When a two-dimensional crystal of AlInS3 in Cm (2 layers) is calculated with HSE06 (remark: doubtful), the electron affinity is 5.1 eV.
When a thin film exposing the (110) face of LaAlGe (lanthanum aluminum germanide) (about 8 Å thick) is calculated with PBEsol, the density of states within about 0.2 eV of the Fermi level is 0.500 states/eV per atom.
Measurements on MgTa2O6 (P42/mnm) find an optical gap of 4.28 eV (at an unstated temperature, from the absorption edge in transmission, on a single crystal). We ran HSE06@PBE on the (001) face of MgTa2O6 (magnesium ditantalate) in P42/mnm (9.2 Å film) and found that its calculated smallest direct gap is 4.596 eV.
We ran PBEsol on a two-dimensional crystal of Sn3NbS8 and found that its work function is 5.8 eV.
When a neutral Ti monovacancy (site 1 of 2) in ordered Zr0.2Ti0.8N in C2/m (30-atom cell) is calculated with PBEsol, the density of states within about 0.4 eV of the Fermi level is 0.310 states/eV per atom.
We ran r2SCAN on 2H-molybdenum(IV) telluride in P63/mmc and found that its electron effective mass is 0.49 electron masses.
We ran PBE on Ga3AsSb2 in P3m1 and found that its volume is 28 Å³ per atom.
When ordered In0.5Ga0.5Se in P-3m1 is calculated with PBE+D3(BJ), the formation energy is -0.5 eV per atom.